{"compound": "HfNi", "space_group": "P31m", "method": "PBEsol", "formation energy [eV atom⁻¹]": -0.4, "measured": "HfNi (Cmcm): formation enthalpy = -96.6 kJ/mol (298 K, direct synthesis calorimetry)"}
{"compound": "CdNa6S4", "space_group": "P63mc", "method": "HSE06", "remark": "doubtful: it includes the strain energy of another functional's geometry", "formation energy [eV atom⁻¹]": -1.1}
{"compound": "Pt2RhRu5", "space_group": "P3m1", "system": "+0.75% uniaxial strain parallel to [11-20]", "method": "optB88-vdW", "mean density of states in a window of roughly ±0.2 eV centred on E_F [states/eV per atom]": 1.049}
{"compound": "Pd6CrY", "space_group": "P4/mmm", "method": "PET-OMat-S (machine-learned potential)", "remark": "not the ground state", "frequency of the lowest Γ-point optical mode (negative values denote imaginary frequencies) [cm^-1]": 93.67}